DFT results

crystal; space group; case; method; remark; result; measured
HfSe6TiZr; -; nanosheet, ε_biax = +0.75% in plane; RPBE; -; ionization potential 5.38 eV; -
cubic LiPd2Sn; Fm-3m; -; r2SCAN+rVV10; -; volume 15.4 Å³ per atom; volume 15.36 Å³/atom (diffraction)
orthorhombic AsGa5P4; Imm2; -; GFN1-xTB (tight binding); -; lowest optical phonon at the zone centre (negative if imaginary) 63.69 cm⁻¹; -
cubic FeNbSb; F-43m; -; PBEsol+U; without LO-TO splitting; top optical phonon 266 cm⁻¹; -
monoclinic C2GeSi3; Cm; -; r2SCAN; -; density of states within about 0.4 eV of the Fermi level 0.117 states/eV per atom; -
AlAs2I2Nb; -; nanosheet; r2SCAN; doubtful; ionization potential 5.96 eV; -
PtCoPd6; R-3m; -; PBEsol; -; "density of states within about 0.2 eV of the Fermi level 1.387 states/eV per atom; spin polarisation near the Fermi level -29.63 %; largest spin moment on one atom 2.187 μB"; -
bcc Fe; Im-3m; +2% biaxial (001) strain at constant perpendicular cell length; EAM (force field); -; "energy relative to the unstrained cell 11.16 meV/atom; mean in-plane stress, positive in tension 7.370 GPa"; -
HfSe2; I-42d; -; PBE; -; "elastic constant C33 17.90 GPa; elastic constant C44 6.19 GPa; Poisson's ratio (Hill average) 0.193; longitudinal speed of sound in a polycrystal 1.651 km/s; transverse speed of sound in a polycrystal 1.019 km/s; elastic Debye temperature 101.7 K"; -
Ta2NbAsO10; Pm; -; r2SCAN; -; energy of formation -2.45 eV per atom; -
trigonal C2GePb3; P3m1; -; PBEsol; -; volume 22.4 Å³ per atom; -
orthorhombic In3Na3P2; Pmmm; at the lattice parameters of Na3Li3P2; PBEsol; -; density of states within about 0.2 eV of the Fermi level 0.461 states/eV per atom; -